compound	space group	case	theory	remark	result	lab value
ilmenite-type cadmium metastannate(11-20)	-	8.2 Å film	DFT-r2SCAN	-	surface energy 1.3 J m⁻²	-
VGaC₂	P3m1, #156	germanium atom occupying a gallium lattice site (4-fold site), 1 in 8	PW91	doubtful: it includes the strain energy of another functional's geometry	ΔE_sub -0.4 eV	-
ReWS4	-	sheet	DFT-r2SCAN	-	density of electronic states g(E) within roughly 0.4 eV on either side of the Fermi level 0.408 states/eV per atom	-
ordered In₀.₆₂₅Ga₀.₁₂₅Al₀.₂₅P₀.₇₅Sb₀.₂₅	Fmm2, #42	-	SCAN	doubtful: it includes the strain energy of another functional's geometry	heat of formation -0.3 eV per atom	-
BiSbSeTe2	R3m	sheet, 2 layers	DFT (LDA)	doubtful	EA 5.3 eV	-
Pb₃S₂Se(11-20)	P-3m1, #164	8.6 Å film	DFT (LDA)	-	EA 3.7 eV	-
α-titanium(0001)	P6₃/mmc, #194	9.3 Å film	PW91	-	density of electronic states g(E) within roughly 0.2 eV on either side of the Fermi level 1.739 states/eV per atom	-
AlGa₂P₃	P-1, #2	neutral interstitial aluminum, 24-atom cell, from the pure elements	DFT-PBEsol	doubtful: it includes the strain energy of another functional's geometry	E_form 1.6 eV	-
WNbCN	P3m1, #156	-	DFT-r2SCAN	-	density of electronic states g(E) within roughly 0.2 eV on either side of the Fermi level 0.114 states/eV per atom	-
ordered Ba₀.₅Sr₀.₅NbO₃	P4/mmm, #123	neutral hydrogen interstitial, 30-atom cell, from the pure elements	DFT-PBEsol	doubtful: it includes the strain energy of another functional's geometry	E_form 1.3 eV	-
antifluorite sodium sulphide(111)	-	7.5 Å film	LAK	doubtful: it includes the strain energy of another functional's geometry	surface energy 0.3 J m⁻²	-
beta-silver bismuth selenide	-	-	DFT-PBEsol	-	unit cell dimension a 4.133 Å; length of lattice vector c 19.28 Å	a = 4.165, c = 19.793 Å (diffraction)